Calculated properties

* orthorhombic MgAgPS4 (Pna2_1, no. 33): r2SCAN+rVV10 volume per atom 21.4 Å^3/atom
* tetragonal Ag2Os5Hf6 (I4/mmm, no. 139): r2SCAN magnetization M 0.00 μB per atom
* cubic Ge (I-43m, no. 217): r2SCAN+rVV10 G-modulus 44 GPa, elastic modulus 108 GPa; vs lab value: Ge (Fd-3m): shear modulus 55.3 GPa, Young's modulus 128 GPa
* trigonal Ti2CSe2 (P-3m1, no. 164): r2SCAN magnetization M 0.00 μB per atom